| Compound | Space group | Case | Theory | Result | experimental value |
|---|---|---|---|---|---|
| ZnVO$_3$ (zinc vanadium oxide) | #62 | - | r²SCAN+U | avg. Bader vol. (Zn) 8.9 Å^3; avg. Bader vol. (V) 6.8 Å^3; avg. Bader vol. (O) 10.8 Å^3 | - |
| Hf$_3$PdAl$_3$Si$_2$ (hafnium palladium aluminum silicide) | #189 | - | r2SCAN meta-GGA | zz component of the Si electric-field-gradient tensor in its principal axis system -2.32 ×10²¹ V/m²; asymmetry parameter η of the Si EFG tensor 0.00 | - |
| EuThGe$_2$O$_7$ | #5 | - | r2SCAN meta-GGA | enthalpy of formation -2.72 eV/atom | - |
| NiGeF$_6$ | #148 | - | r²SCAN+U | shear modulus μ 40.9 GPa; E 92.2 GPa; Poisson's coefficient ν 0.13; mass density 4.43 g/cc; bulk modulus B 36.4 GPa; Ranganathan–Ostoja-Starzewski anisotropy index 2.7 | - |
| Na4FeU3N8 | C2/m, #12 | - | HSE06 hybrid DFT | theoretical VBM–CBM gap 1.77 eV | - |
| intermetallic Nb$_{12}$AuSn$_3$ | #47 | 119Sn Mössbauer spectrum | r2SCAN meta-GGA | mean isomer shift δ with respect to CaSnO$_3$ or SnO$_2$ 1.41 mm/s | - |
| InSeCl | #14 | - | r²SCAN+rVV10 | energy above the convex hull 0.0 meV/atom; cohesive energy per atom 3.26 eV/atom; mass density 4.79 g/cc | InSeCl (CdCl2 type, R-3m): density = 4.52 g/cm³ (experimental density, not X-ray) |
| La$_9$Sb$_{16}$Br$_3$ | #176 | - | r²SCAN+rVV10 | zz component of the Br electric-field-gradient tensor in its principal axis system -7.43 ×10²¹ V/m²; asymmetry parameter η of the Br EFG tensor 0.63; Br quadrupolar coupling constant C$_Q$ (absolute value) 55.4 MHz; highest nuclear quadrupole resonance frequency of bromine 29.5 MHz | - |
| C$_{14}$H$_{14}$O$_4$ | #2 | - | r²SCAN+rVV10 | volume 8.6 Å3/atom | - |
| C$_{13}$H$_{10}$N$_4$S | #15 | - | r²SCAN+rVV10 | theoretical E$_g$^dir 1.54 eV | - |
| NaCrW$_2$O$_8$ (sodium chromium tungsten oxide) | #13 | - | r²SCAN+U | bulk modulus B$_0$ 105 GPa | - |
| AuCrGeS$_3$ | #63 | - | HSE06 hybrid DFT | theoretical VBM–CBM gap 0.75 eV | - |
| NaCo2(SO3)2(OH)·H2O | No. 2 | - | r²SCAN+U+rVV10 | volume 10.9 Å3/atom | volume = 11.29 Å³/atom (293 K, diffraction) |
| intermetallic IrCu$_2$Al$_4$ | #65 | - | r2SCAN meta-GGA | ε$_2$^inter(3 eV) 18; ε$_2$^inter(5 eV) 9.1 | - |
| intermetallic ZrRhPdZn | #119 | - | r2SCAN meta-GGA | enthalpy of formation -0.76 eV/atom | - |
| Mg$_{30}$SnVO$_{32}$ (magnesium tin vanadium oxide) | #123 | - | r²SCAN+U shifted to the HSE06 gap | direct optical absorption onset E$_{onset}$ at 1 μm⁻¹ 3.36 eV; theoretical optical absorption onset relative to E$_g$ 0.39 eV; direct optical absorption onset E$_{onset}$ at 10 μm⁻¹ 3.61 eV; direct absorption coefficient at 589 nm 0.00 per μm; maximum theoretical PV efficiency for a 0.5-micrometer-thick absorber (direct absorption only) 1.7 % | - |
| intermetallic LaCuAl$_4$ | #63 | - | r2SCAN meta-GGA | hyperbolic bandwidth 0.00 eV; mean imaginary part of the interband dielectric function from 800 to 2500 nm 47 | - |
| LiSbBr$_4$ | #10 | - | r²SCAN+rVV10 | electron m* (∥ b) 0.26 m₀; effective mass m$_n$* for electrons 14° away from [101] 0.85 m₀; effective mass m$_n$* for electrons 12° away from [10−1] 1.0 m₀ | - |
| NiPdSb$_6$ (nickel palladium antimonide) | #12 | - | r²SCAN+rVV10 | enthalpy of formation -0.18 eV/atom | - |
| Pb$_8$O$_3$(B$_2$O$_5$)(BO$_3$)$_2$ | #41 | - | r2SCAN meta-GGA | enthalpy of formation -1.81 eV/atom | - |
| Ba2PuTiO6 | Fm-3m | - | r²SCAN shifted to the HSE06 gap | direct optical absorption onset E$_{onset}$ at 10 μm⁻¹ 3.72 eV; direct absorption coefficient at 589 nm 0.00 per μm; maximum theoretical PV efficiency for a 0.5-micrometer-thick absorber (direct absorption only) 0.9 % | - |
| SrNi$_4$As$_3$ (strontium nickel arsenide) | #123 | - | r2SCAN meta-GGA | orbital-resolved DOS at E$_F$ for Sr 4d (eV⁻¹ per Sr atom) 0.24; orbital-resolved DOS at E$_F$ for Ni 3d (eV⁻¹ per Ni atom) 0.79; orbital-resolved DOS at E$_F$ for As 4s (eV⁻¹ per As atom) 0.041; orbital-resolved DOS at E$_F$ for As 4p (eV⁻¹ per As atom) 0.48 | - |
| C22H28MnN4O6 | P-1 | - | r²SCAN+rVV10 | elastic constant C$_{11}$ 32.5 GPa; elastic constant C$_{12}$ 13.1 GPa; elastic constant C$_{13}$ 25.9 GPa; elastic constant C$_{22}$ 25.7 GPa; elastic constant C$_{23}$ 18.8 GPa; elastic constant C$_{33}$ 66.6 GPa | - |
| Y2Al | Cmcm | - | r2SCAN meta-GGA | ρλ along the worst axis 28.9 ×10⁻¹⁶ Ω m² | - |